Simulation summary

compound  space group  theory  result  experiment
Zr6Ti12O  R-3m  r²SCAN  superconducting gap variation across the Fermi surface (r2SCAN, SOC-corrected where applicable) 35 %; London magnetic penetration depth of the defect-free crystal (r2SCAN plus any SOC correction) 100 nm; clean-limit coherence length (r2SCAN, with any SOC correction) 63 nm; r2SCAN λ⟨ω²⟩ with spin-orbit correction where applied 219 meV²; Allen–Dynes logarithmic average frequency 14.9 meV  -
trigonal iridium ditelluride  -  r²SCAN+D4  spin polarization of the current (negative for minority spin) 0.00 %; root-mean-square Fermi speed ⟨v_F²⟩^(1/2) 6.38 10⁵ m/s; plasma frequency ω_p along a 5.44 eV; plasma frequency along the b axis 5.44 eV; ω_p,c 3.94 eV; lowest Drude plasma frequency in any crystal direction 3.94 eV  -
LiSiS2  P2/m  r²SCAN  lattice thermal conductivity along the most conductive direction at 300 K (BTE, r2SCAN) 4.29 W/m-K  -
matlockite (lead chloride fluoride)  -  HSE  computed energy band gap 4.5 eV  band gap 5.2 eV (single crystal, reflection spectroscopy)